rock-salt zirconium nitride (Fm3̄m), at 2.5 GPa by PBEsol => cell volume per atom 11.7 A^3/atom; vs experimental value: ZrN (Fm-3m) at ambient pressure: volume = 11.99 Å³/atom (diffraction)
La₄Rh₃ (I4̄3d), +0.5% biaxial strain in the (110) plane by r2SCAN => cell volume per atom 26.0 A^3/atom; vs experimental value: unstrained La4Rh3 (I-43d): volume = 25.70 Å³/atom (diffraction)
L10 AuCu (P4/mmm) by PBE+SOC (remark: doubtful) => Fermi-surface average of v_F 9.208 10⁵ m/s
AlBNAs (P6̄m2) by PBEsol+D3(BJ) => directionally averaged hole effective mass (harmonic mean) 0.163 m_e
Ga3AlP2As2 (P3m1) by PBEsol => calculated minimum direct band gap 0.988 eV
CdCl₂ (cadmium chloride), isolated sheet, -1% biaxial strain in its plane by r2SCAN => valence band maximum below the vacuum level 8.33 eV
Fe₄Se₃F₅ (Cmcm) by PBEsol (remark: not the ground state) => heat of formation -1.05 eV/atom
RbLaO2 (R-3m) by PBE => directionally averaged hole effective mass (harmonic mean) 1.164 m_e
Nb3W3Zn4 (Amm2) by PET-OMAD-S (machine-learned potential) => compression modulus 205 GPa
MnP-type nickel monosilicide (Pnma), +2.4% uniaxial strain along [001] by CHGNet 0.3.0 (machine-learned potential) (remark: doubtful: it relaxed to a cell whose proportions differ from the given one's by over 8%) => cell volume per atom 12.2 A^3/atom; vs experimental value: unstrained NiSi (Pnma): volume = 12.09 Å³/atom (diffraction)
ZrNbN₂ (P4/mmm) by PBEsol => cell volume per atom 11.1 A^3/atom
TiPtS₂Se₂ (Pm) by PBE+D3(BJ) (remark: doubtful: the gap is so narrow that the bands may be crossed or inverted) => calculated minimum direct band gap 0.392 eV
InGaAl₂O₆ (R3), R3 order with 62% unlike pairs by LDA (remark: doubtful: it includes the strain energy of another functional's geometry) => heat of formation -2.67 eV/atom
Sc₃C₂Br (P3̄m1), on the lattice of Sc3C2Cl by r2SCAN => avg. NN distance r_NN 2.352 Å, mean bond length between the Br site and its 6 nearest neighbours 2.878 Å
c-indium oxide by PBE+D3 (remark: doubtful: it includes the strain energy of another functional's geometry) => heat of formation -1.63 eV/atom; vs experimental value: formation enthalpy = -930.9 kJ/mol, or -1.93 eV/atom (298 K)
polar orthorhombic zirconia, +0.5% biaxial strain in the (001) plane by PET-OMAD-S (machine-learned potential) => energy relative to the unstrained structure 0.754 meV per atom, average in-plane stress (σ_xx + σ_yy)/2 (tensile > 0) 2.144 GPa
Li₃Ni₃AgO₈ (R3̄m), at 5 GPa by PBEsol => density of states N(E) averaged over approximately E_F ± 0.4 eV 0.519 states/eV per atom, spin polarisation near the Fermi level 49.00 %, maximum local spin moment 0.574 μ_B
SrCo₂ (Fd3̄m), on the lattice of SrRh2 by PET-OMat-S (machine-learned potential) => lowest Γ-point phonon frequency excluding acoustic modes (imaginary reported as negative) -99.06 1/cm
Ge₃Si₃N₈ (Pm) by PBEsol => electron effective mass 0.41 m_e
cubic perovskite thallium manganese fluoride, +2.25% uniaxial strain along [001], other dimensions held by PET-OMat-S (machine-learned potential) => energy relative to the unstrained structure 2.377 meV per atom, tension-positive uniaxial stress 2.024 GPa
MnBi (P63/mmc) by LDA+SOC => net magnetization 1.66 μB per atom; vs experimental value: saturation moment per atom = 1.92 μB (NiAs type, low-temperature phase)
CdMnS2 (C2/m), +2% biaxial strain in the (001) plane by PBE => cell volume per atom 19.7 A^3/atom
YAlSi₂O₇ (C2), on the lattice of YScSi2O7 by PBE => avg. NN distance r_NN 1.755 Å, mean bond length between the Al site and its 6 nearest neighbours 2.050 Å
LaAgV₂O₆ (P4/mmm), at 8 GPa by LAK => net magnetization 0.20 μB per atom